Rb3VS4 (Pnma): calculated and measured properties

### Volume
| source | value | notes |
|---|---|---|
| r2SCAN+rVV10 | 29.75 Å³/atom | calculated |
| expt. | 29.94 Å³/atom | 153 K, diffraction |